AuVS2 (P63/mmc): theory against experiment

### Volume
| source | value | notes |
|---|---|---|
| expt. | 16.49 Å³/atom | diffraction |
| PBE | 17.03 Å³/atom | calculated |
| r2SCAN | 17.17 Å³/atom | calculated |